formula  symmetry  case  functional  result  experiment
Ag-Zn compound AgZn$_5$  Cmmm, no. 65  -  r2SCAN  longest Zn–neighbour distance in the first coordination sphere 2.802 angstrom  -
VRu$_2$MoN$_4$ (vanadium ruthenium molybdenum nitride)  P$\bar{3}$m1, no. 164  -  SevenNet-0 (machine-learned potential)  elastic stiffness coefficient c$_{11}$ 415.6 GPa; elastic stiffness coefficient c$_{12}$ 211.9 GPa; elastic stiffness coefficient c$_{13}$ 178.9 GPa; elastic stiffness coefficient c$_{33}$ 709.9 GPa; elastic stiffness coefficient c$_{44}$ -88.89 GPa  -
Mg3Hg2Se5  I-4m2  -  r2SCAN  theoretical minimum direct energy gap 0.969 eV  -
Pb$_4$CdSe$_3$Te$_2$  Cm, no. 8  fixed CdHg$_4$Se$_3$Te$_2$ cell  PBEsol  theoretical band gap 0.26 eV  -
Sc$_2$FeC$_2$ (scandium iron carbide)  C2/m, no. 12  -  PBEsol  reflectance (589 nm) 46.64 %; refractive index at 589 nm 2.855; extinction coefficient at 589 nm 2.558; refractive index at 193 nm 1.525; extinction coefficient at 193 nm 1.792  -
LiMgSc8Cd2Zn4  P2/m  -  r2SCAN  theoretical band gap 0.00 eV  -
BaGa2B2O7  Cmcm  -1.5% biaxial strain in the (001) plane  r2SCAN  cell volume per atom 12.2 A^3/atom  unstrained BaGa2B2O7 (Cmcm): volume 12.36 Å³/atom (diffraction)
Sr3Ga3Si2SbO14  P321  -  r2SCAN  crystal density 4.773 g/cm^3; mean NN distance 1.841 angstrom; unit cell dimension a 8.294 angstrom; lattice parameter c 5.104 angstrom; ⟨d$_{NN}$⟩ (Sr site, 8-fold coordination) 2.679 angstrom  -
PF3  Ama2  +1.5% biaxial strain in the (100) plane, other dimensions held  TASK  theoretical band gap 7.46 eV  -
Au-Pd-Co-Sn compound AuPd$_2$CoSn$_2$  P3m1, no. 156  -  r2SCAN  DOS within ~0.2 eV of E$_F$ 0.561 states/eV per atom  -
PbMoF$_6$ (lead molybdenum fluoride)  P312, no. 149  -  RPA@r²SCAN  E − E(R$\bar{3}$m) 30.65 meV per atom  -
Hf6PtSn  P-3  +4.5% biaxial strain in the (0001) plane  PET-OMat-S (machine-learned potential)  total energy per atom referenced to zero strain 45.92 meV per atom; mean biaxial stress (tension positive) 7.413 GPa  -